First-principles data

r2SCAN+U shifted to the HSE06 gap gives FeNaO4Pb (Pmc2_1, #26) a refractive index at 589 nm (along a) of 2.37, a refractive index at 589 nm (along b) of 2.41 and a refractive index at 589 nm (along c) of 2.35. r2SCAN+U+rVV10 shifted to the HSE06 gap gives Br6KTiV (C2/c, #15) a refractive index at 589 nm (at 8° from c) of 1.91, a refractive index at 589 nm (along b) of 2.03 and a refractive index at 589 nm (nearly perpendicular to the bc plane) of 2.05. r2SCAN+U shifted to the HSE06 gap predicts that CuFeLa2O6 (C2/m, #12) has a refractive index at 589 nm (at 18° from a) of 3.93, a refractive index at 589 nm (at 18° from c) of 4.13 and a refractive index at 589 nm (along b) of 4.75. r2SCAN shifted to the HSE06 gap gives TlPb2InF8 (P2/m) a refractive index at 589 nm (at 30° from a) of 1.78, a refractive index at 589 nm (along b) of 1.82 and a refractive index at 589 nm (at 37° from c) of 1.82. r2SCAN shifted to the HSE06 gap predicts that LaNbO6Sr2 (C2/m, #12) has a refractive index at 589 nm (along b) of 2.05, a refractive index at 589 nm (at 14° from a) of 2.06 and a refractive index at 589 nm (at 48° from c) of 2.08. r2SCAN+U shifted to the HSE06 gap gives Sr6InCr(BO3)6 (R-3) a refractive index at 589 nm (across c) of 1.75 and a refractive index at 589 nm (along c) of 1.77. r2SCAN shifted to the HSE06 gap predicts that O8RbSe2Tl (R-3, #148) has a refractive index at 589 nm (across c) of 1.80 and a refractive index at 589 nm (along c) of 1.83. r2SCAN shifted to the HSE06 gap predicts that alpha-magnesium silver antimonide has a refractive index at 589 nm (across c) of 4.92 and a refractive index at 589 nm (along c) of 4.72. r2SCAN+rVV10 shifted to the HSE06 gap predicts that Cl4F2TaTl2 (C2/m, #12) has a refractive index at 589 nm (at 14° from a) of 2.01, a refractive index at 589 nm (along b) of 2.13 and a refractive index at 589 nm (at 26° from c) of 2.15. r2SCAN+rVV10 shifted to the HSE06 gap gives MgCd4Te5 (R3m) a refractive index at 589 nm (across c) of 2.93 and a refractive index at 589 nm (along c) of 2.92. r2SCAN shifted to the HSE06 gap predicts that AgPu2O8 (C2/m) has a refractive index at 589 nm (at 57° from c) of 1.68, a refractive index at 589 nm (along b) of 3.04 and a refractive index at 589 nm (at 13° from a) of 2.97. r2SCAN+rVV10 shifted to the HSE06 gap gives AgCl8Pu2Rb (P2/m, #10) a refractive index at 589 nm (at 41° from a) of 1.69, a refractive index at 589 nm (along b) of 1.77 and a refractive index at 589 nm (at 47° from c) of 1.80. r2SCAN+U shifted to the HSE06 gap predicts that calcite-type manganese(II) carbonate has a refractive index at 589 nm (across c) of 1.84 and a refractive index at 589 nm (along c) of 1.63. Measurements on it find a refractive index of 1.817 (rhodochrosite, at 589 nm, in the basal plane) and a refractive index of 1.6 (rhodochrosite, along c, natural mineral). r2SCAN+rVV10 shifted to the HSE06 gap predicts that Cl6GaNa2Y (R3, #146) has a refractive index at 589 nm (across c) of 1.81 and a refractive index at 589 nm (along c) of 1.80. r2SCAN+U shifted to the HSE06 gap gives AsBaMoO6 (P312, #149) a refractive index at 589 nm (across c) of 2.20 and a refractive index at 589 nm (along c) of 2.03. r2SCAN+rVV10 shifted to the HSE06 gap gives Cl4F2In2Np (C2/m, #12) a refractive index at 589 nm (at 47° from c) of 2.00, a refractive index at 589 nm (along b) of 2.12 and a refractive index at 589 nm (at 37° from a) of 2.18. r2SCAN shifted to the HSE06 gap gives cesium selenite (P-3m1, #164) a refractive index at 589 nm (across c) of 1.73 and a refractive index at 589 nm (along c) of 1.65. r2SCAN shifted to the HSE06 gap predicts that Hf2N2O (P1, #1) has a refractive index at 589 nm (at 50° from c) of 2.55, a refractive index at 589 nm (at 42° from a) of 2.57 and a refractive index at 589 nm (at 36° from b) of 2.59. r2SCAN+rVV10 shifted to the HSE06 gap predicts that dinitrogen monoxide (Pnma, #62) has a refractive index at 589 nm (along a) of 1.34, a refractive index at 589 nm (along b) of 1.34 and a refractive index at 589 nm (along c) of 2.13. Measurements on N2O (Pa-3) find a refractive index of 1.424 (film, at 670 nm, 70 K, two-angle laser interferometry). r2SCAN shifted to the HSE06 gap predicts that Cd3Na4O8Pu (R-3m, #166) has a refractive index at 589 nm (across c) of 2.22 and a refractive index at 589 nm (along c) of 2.02. r2SCAN shifted to the HSE06 gap gives C5K2N8O9 (P-1, #2) a refractive index at 589 nm (at 16° from b) of 1.69, a refractive index at 589 nm (at 24° from a) of 1.95 and a refractive index at 589 nm (at 15° from c) of 2.00. r2SCAN shifted to the HSE06 gap gives Cu2NiPS4 (I-4, #82) a refractive index at 589 nm (across c) of 3.32 and a refractive index at 589 nm (along c) of 3.59. r2SCAN+rVV10 shifted to the HSE06 gap gives N2H4·H2O (P3_121, #152) a refractive index at 589 nm (across c) of 1.50 and a refractive index at 589 nm (along c) of 1.48. r2SCAN shifted to the HSE06 gap predicts that AlGeLiS4 (I-4, #82) has a refractive index at 589 nm (across c) of 2.24 and a refractive index at 589 nm (along c) of 2.27.